First-principles data

compound	symmetry	case	functional	volume per atom [Å^3/atom]	expt.
Cs2Ga2Te3Se	#44	-	DFT-r2SCAN	41.4	-
Li2CuAlP2	P-4m2	-	r²SCAN+rVV10	14.7	-
CaAl2Sb2O7	#155	-	DFT-r2SCAN	15.2	-
Li2MgGeSe4	#121	-	HSEsol	23.5	-
Zn(OH)2·H2O	#7	-	DFT-r2SCAN	8.0	-
LiIn2	#216	-	DFT-r2SCAN	25.0	-
LiBaAsP6	#146	-	DFT-r2SCAN	30.4	-
Fr2TeAt6	P-3m1	-	r²SCAN+rVV10	48.5	-
Cs2LiDyCl6	#225	-	r²SCAN+rVV10	27.9	-
NbPt2	#63	ISPIN = 1	DFT-PBE	16.3	NbPt2 (Immm): volume = 15.60 Å³/atom (diffraction)
K2Ag2GeSe4	#13	-	r²SCAN+rVV10	26.3	-
MgAu3	Pm-3m	-	DFT-r2SCAN	17.3	MgAu3 (Cmcm): volume = 16.92 Å³/atom (diffraction)